DFT results

HSE06@PBE gives beta-gallium sesquioxide (-1% uniaxial strain along [010]) a calculated band gap E_g of 3.69 eV. Experimentally, unstrained Ga2O3 (C2/m) has a band gap of 4.9 eV (bulk). GW (G₀W₀@PBE) gives SnSiO4 (Cmmm) (-1.5% biaxial strain in the (001) plane, other dimensions held) a calculated band gap E_g of 4.68 eV. DFT (PBEsol) predicts that monoclinic Ga2Al2N3Sb (Pm, monoclinic) has a V/N of 15.4 Å³/atom. RPBE predicts that C15 ScAl2 (Fd-3m) has a calculated band gap E_g of 0.00 eV. In experiments on it, the band gap is 0 eV (C15 (Cu2Mg type), a metal, no gap). PBE+U gives monoclinic NiTi2P2O10 (P21/c, monoclinic) a magnetic moment of 0.13 μ_B/atom. r2SCAN meta-GGA predicts that tetragonal Sr2BiNbO6 (I4/m, tetragonal) has a unit cell dimension a of 5.875 angstrom, a unit cell dimension c of 8.585 angstrom, a crystallographic density D_x of 6.423 g cm⁻³ and an avg. NN distance r_NN of 2.146 angstrom. r2SCAN meta-GGA gives cubic dipotassium hexaiodoplatinate a calculated band gap E_g of 0.53 eV. In the lab, K2PtI6 (P4/mnc) shows a band gap of 1.36 eV (powder). WC gives orthorhombic NaBiZr2O6 (Amm2, orthorhombic) (remark: doubtful: it includes the strain energy of another functional's geometry) an E_f of -2.62 eV per atom. PBE+D3(BJ) gives monoclinic BiSbSeTe2 (P21/m, monoclinic) (+2.4% uniaxial strain along [100], other dimensions held) an avg. NN distance r_NN of 3.005 angstrom, a min. Te–1NN distance of 2.968 angstrom and a longest Te bond length in the first coordination shell of 3.113 angstrom. revTPSS predicts that cubic ordered Hf0.75Ti0.25O2 (P-43m, cubic) has a V/N of 10.7 Å³/atom. DFT (PBEsol) gives Pb2TiSnO6 (Pmm2) (-0.75% biaxial strain in the (001) plane) a hole effective mass (harmonic mean over directions) of 0.542 m₀, a ΔE vs. the undeformed cell of 1.135 meV/atom and an average in-plane normal stress (+ tensile, − compressive) of -1.686 GPa. DFT (PBE) predicts that monoclinic AgCuMn2As2 (Pm, monoclinic) (+1.5% uniaxial strain along [100], other dimensions held) has an electronic DOS in a window of about ±0.4 eV centered on the Fermi energy of 0.450 states/eV per atom, a highest spin magnetic moment among all atomic sites of 3.469 μ_B, a ΔE vs. the undeformed cell of 0.901 meV/atom and a uniaxial stress (+ tensile, − compressive) of 1.491 GPa.